Sr$_{3}$CoO$_{5}$ in I4/mcm was studied in DFT-r2SCAN, where its mean atomic volume equals 15 Å3/atom.

KNiCrF$_{6}$ in F$\bar{4}$3m was studied in DFT-PBE, where its mean atomic volume equals 14 Å3/atom.

Within DFT-PBE, MnPtF$_{6}$ in R$\bar{3}$ is found to have a mean atomic volume of 15 Å3/atom. In experiments on MnPtF6 (R-3), the volume is 13.30 Å³/atom (diffraction).

Within r²SCANh, ordered Li$_{3}$Sb$_{0.5}$As$_{0.5}$ in I4$_{1}$/amd is found to have a mean atomic volume of 16 Å3/atom.

Within r²SCAN+rVV10, LiMnVO$_{4}$ in Imma is found to have a mean atomic volume of 10 Å3/atom. Experimentally, LiMnVO4 (Cmcm) has a volume of 11.45 Å³/atom (297 K, diffraction).

half-Heusler MnNiSb was studied in DFT-r2SCAN, where its mean atomic volume equals 17 Å3/atom. When it is measured, the volume is 17.23 Å³/atom (diffraction).

RaSr$_{2}$I$_{6}$ in P31m was studied in r²SCAN+rVV10, where its mean atomic volume equals 42 Å3/atom.

211 MAX phase Nb$_{2}$AlC was studied in DFT-PBE, where its mean atomic volume equals 15 Å3/atom.

Within DFT-HSE06, CsRbLu2O4 in Pnma is found to have a mean atomic volume of 17 Å3/atom.

Within DFT-r2SCAN, Cs$_{4}$Na$_{2}$Tl$_{2}$Pb$_{7}$ in C2 is found to have a mean atomic volume of 47 Å3/atom.

TiTaC$_{2}$ in R$\bar{3}$m was studied in DFT-PBE, where its mean atomic volume equals 11 Å3/atom.

Li$_{3}$TaS$_{4}$ in Pmn2$_{1}$ was studied in DFT-r2SCAN, where its mean atomic volume equals 22 Å3/atom.

Within r²SCAN+U, MnV$_{2}$O$_{7}$ in Cmmm is found to have a mean atomic volume of 19 Å3/atom.

Sr$_{2}$Pt$_{9}$Au$_{8}$ in R$\bar{3}$m was studied in DFT-r2SCAN, where its mean atomic volume equals 19 Å3/atom.

Na$_{3}$GdI$_{6}$ in C2/m was studied in DFT-PBE, where its mean atomic volume equals 41 Å3/atom.

Within DFT-r2SCAN, Ho$_{2}$PtCu$_{3}$Si$_{4}$ in P$\bar{4}$m2 is found to have a mean atomic volume of 16 Å3/atom.

Within DFT-r2SCAN, MgNiSi in Cmcm (treated as non-magnetic) is found to have a mean atomic volume of 13 Å3/atom.

Within HSEsol, Li$_{5}$GaSe$_{4}$ in P$\bar{4}$2m is found to have a mean atomic volume of 21 Å3/atom.

Within DFT-r2SCAN, Cs$_{3}$LaF$_{6}$ in P$\bar{3}$1c is found to have a mean atomic volume of 29 Å3/atom.

Within DFT-PBE, TaWB$_{2}$ in Amm2 is found to have a mean atomic volume of 11 Å3/atom.

Within DFT-r2SCAN, GdPaPt$_{2}$ in P2$_{1}$/m is found to have a mean atomic volume of 23 Å3/atom.

Within DFT-r2SCAN, VMoF$_{6}$ in R$\bar{3}$ is found to have a mean atomic volume of 13 Å3/atom.

Within DFT-PBE, V7Ir9 in I4/mmm is found to have a mean atomic volume of 14 Å3/atom.

Within optB86b-vdW, hexagonal GeSb$_{2}$Te$_{4}$ is found to have a mean atomic volume of 31 Å3/atom.

Within r²SCAN+rVV10, BaNbO$_{2}$N in P4mm is found to have a mean atomic volume of 14 Å3/atom.

MgCuAs in Pnma was studied in DFT-r2SCAN, where its mean atomic volume equals 16 Å3/atom. Experiment gives it a volume of 16.40 Å³/atom (diffraction).

Within r²SCAN+rVV10, V$_{4}$SeS$_{8}$I$_{4}$ in P4/nmm is found to have a mean atomic volume of 28 Å3/atom.

K3Cu4S8 in Imm2 was studied in DFT-r2SCAN, where its mean atomic volume equals 30 Å3/atom.

Within r²SCAN+U+rVV10, MnTi$_{2}$Cl$_{6}$ in P$\bar{3}$1m is found to have a mean atomic volume of 23 Å3/atom.

the hafnium tungsten iridium silicide HfWIr2Si2 in P21/m was studied in DFT-r2SCAN, where its mean atomic volume equals 15 Å3/atom.

Within DFT-r2SCAN, Ac2MgS4 in I-42d is found to have a mean atomic volume of 25 Å3/atom.

URhSi in P$\bar{6}$2m was studied in DFT-r2SCAN, where its mean atomic volume equals 18 Å3/atom.